Calculated properties

PbCd2ZnSe4 [Cm] was studied in r²SCAN, where its volume equals 29.0 Å³ per atom.
SrAg2AlSe4 [I222] was studied in PET-OMat-S (machine-learned potential), where its volume equals 25.3 Å³ per atom.
Fe$_{2}$Co$_{9}$Pd [P3m1] (+2% axial strain in the [0001] direction) was studied in GGA-PBEsol, where its volume equals 11.1 Å³ per atom.
AlGaPbBr$_{6}$ [R3] was studied in r2SCAN+D3(BJ), where its volume equals 33.5 Å³ per atom.
Within GGA-PBEsol, Nb$_{4}$CoPt$_{3}$Al$_{4}$ [Pm] is found to have a volume of 15.2 Å³ per atom.
AgGa3As2Te2 [P-4m2] was studied in GGA-PBEsol, where its volume equals 26.2 Å³ per atom.
Li$_{4}$Zn$_{5}$ [I4/mmm] was studied in PET-OMat-S (machine-learned potential), where its volume equals 14.8 Å³ per atom.
Within MS-B86bl, MoPd$_{5}$Si$_{4}$ [P4/mmm] is found to have a volume of 14.0 Å³ per atom.
Within PET-OMat-S (machine-learned potential), FeZn$_{2}$Al$_{6}$ [P$\bar{6}$2m] is found to have a volume of 15.1 Å³ per atom.
dicobalt boride (Co$_{2}$B) [I4/mcm] (-1% axial strain in the [110] direction) was studied in PET-OMat-S (machine-learned potential), where its volume equals 8.6 Å³ per atom. When unstrained Co2B (I4/mcm) is measured, the volume is 8.85 Å³/atom (diffraction).
Within WC, Mg$_{4}$IrPtAl$_{2}$ [P$\bar{6}$m2] (P = 6 GPa) is found to have a volume of 16.6 Å³ per atom.
Within r²SCAN, MgLa$_{2}$ [I4/mmm] (P = 6 GPa) is found to have a volume of 28.1 Å³ per atom.
Within PET-OMat-S (machine-learned potential), FeCoPtNi$_{5}$ [Pmm2] is found to have a volume of 11.6 Å³ per atom.
Within GGA-PBEsol, Tl2RhF6 [Fm-3m] is found to have a volume of 16.8 Å³ per atom.
ThCr2Si2-type NpCo$_{2}$Si$_{2}$ was studied in GGA-PBEsol (remark: not the ground state), where its volume equals 14.1 Å³ per atom.
InSbF$_{6}$ [C2/m] was studied in GGA-PBEsol, where its volume equals 18.0 Å³ per atom.
BaMgF2 [R-3m] was studied in MS-B86bl, where its volume equals 24.3 Å³ per atom.
Within GGA-PBEsol, Ba$_{2}$MnB$_{2}$O$_{6}$ [C2/m] (AFM stacking of FM (010) layers) is found to have a volume of 12.7 Å³ per atom.
CaS2C2O6F6 [R-3] was studied in SevenNet-0+D3(BJ) (machine-learned potential), where its volume equals 15.4 Å³ per atom.
KCu$_{4}$S$_{3}$ [P4/mmm] ((001)-plane biaxial strain: +2%) was studied in GGA-PBEsol, where its volume equals 17.0 Å³ per atom.
Within r²SCAN, beta-gallium nitride is found to have a volume of 11.4 Å³ per atom. In experiments on GaN (P63mc), the volume is 11.52 Å³/atom (diffraction).
PbB$_{2}$O$_{3}$F$_{2}$ [P31m] was studied in SCAN+rVV10, where its volume equals 10.2 Å³ per atom.
IrNi$_{7}$Ge$_{4}$ [P$\bar{3}$m1] was studied in GGA-PBEsol, where its volume equals 11.7 Å³ per atom.
Sc$_{4}$AgZn$_{2}$In [R$\bar{3}$m] was studied in GGA-PBEsol, where its volume equals 19.4 Å³ per atom.